crystal, symmetry, case, expt., method, remark, result
Ge1 Si1 Ta1, Fdd2, "(010) surface plane, 4.4 Å thick", -, DFT (PBE), -, E_vac − EF 4.37 eV
ordered Mg₀.₅Zn₀.₅S₀.₅Se₀.₅, P3m1, "(11-20) surface plane, 10.1 Å thick", -, HSE06@PBE, -, ionization potential (IP) 6.68 eV
YNi2Ge2, I4/mmm, "neutral Y vacancy, 25-atom cell", -, DFT (LDA), -, DOS near EF (about ±0.4 eV) 0.697 states/eV per atom
Cu1 In1 S1 Te1, R3m, "Ni_Cu, substitution level 1/7", -, SevenNet-0 (machine-learned potential), -, substitutional energy -0.02 eV
ordered LiCl₀.₇₅Br₀.₂₅, C2/m, "(010) surface plane, 9.1 Å thick", -, DFT (PBE), -, ionization potential (IP) 6.52 eV
ordered In₀.₂₅Ga₀.₂₅Al₀.₅P, Pm, "Sn_In, substitution level 1/4", -, DFT (PBE), doubtful, substitutional energy 1.03 eV
Mo1 N2 V1, P-6m2, "(11-20) surface plane, 8.5 Å thick", -, DFT (LDA), -, E_vac − EF 4.41 eV
N2 O6 Zn1, Pa-3, -, -, DFT (PBEsol), -, calculated widest gap in the density of states around EF 3.377 eV; calculated energy of the lowest unoccupied state relative to the highest occupied state 3.377 eV
Mg1 Te1, F-43m, "Sb_Mg, dopant: Sb, 6.25%", undoped Mg1 Te1 (F-43m): band gap = 3.6 eV, DFT (PBE), -, calculated widest gap in the density of states around EF 1.520 eV; calculated energy of the lowest unoccupied state relative to the highest occupied state 0.000 eV
WMoS2Se2, Pm, -, -, DFT (r2SCAN), doubtful: it includes the strain energy of another functional's geometry, E_f -0.81 eV atom⁻¹
ZrSe2, Pca21, "neutral Zr vacancy, 24-atom cell, Se-rich", -, DFT (PBEsol), -, E_f 2.03 eV
Sb2 Se3, -, sheet, -, DFT (PBEsol), -, E_f -0.21 eV atom⁻¹
rock-salt AlN, -, "(110) surface plane, 5.7 Å thick", "bulk AlN (phase not stated): band gap = 6.2 eV (298 K, second group's measurement, ±0.1 eV, optical absorption)", DFT (PBEsol), -, calculated bandgap energy 0.77 eV
Nb1 O1, -, "(110) film, approximately 8 Å thick, with Ru on the outermost Nb sites", -, DFT (PBEsol), -, DOS near EF (about ±0.2 eV) 0.666 states/eV per atom
K4 Ni1 Pt1, R-3m, -, -, PET-OMat-S (machine-learned potential), without LO-TO splitting, top zone-centre optical mode 112 cm-1
Bi1 Sb1 Se1 Te2, R3m, "sheet, 1L", -, DFT (LDA), doubtful, electron affinity χ 4.85 eV
Ca1 Pt6 Zr1, P4/mmm, "neutral Ptᵢ, 32 atoms per supercell", -, DFT (PBE), doubtful, DOS near EF (about ±0.4 eV) 0.558 states/eV per atom
ordered In₀.₅Al₀.₅N, P3m1, "neutral Hᵢ, 36 atoms per supercell", -, PBE+D3(BJ), doubtful, M_tot per cell 0.111 μ_B; largest local magnetic moment (spin contribution) 0.017 μ_B
Hg, P6/mmm, "neutral Hgᵢ, 27-atom supercell, elemental reference states", -, MACE-MPA-0 (machine-learned potential), -, E_f 0.24 eV
L12 NbZn₃, Pm-3m, "(111) surface plane, 4.5 Å thick", -, DFT (PBEsol), -, E_vac − EF 4.29 eV
Ni2B, I4/mcm, "(101) surface, 8.0 Å film", -, DFT (PBEsol), -, surface energy γ 2.68 J m⁻²
Bi1 Sb1 Se2 Te1, R3m, -, -, r²SCAN+D3(BJ), -, electron effective mass m* 0.15 m0
As1 In3 P2, I-4m2, -, -, optB88-vdW, -, calculated energy of the lowest unoccupied state relative to the highest occupied state 0.093 eV
Cd3Hg2S3Se2, R3m, "(11-20) surface, 8.6 Å film", -, DFT (PBEsol), -, electron affinity χ 4.58 eV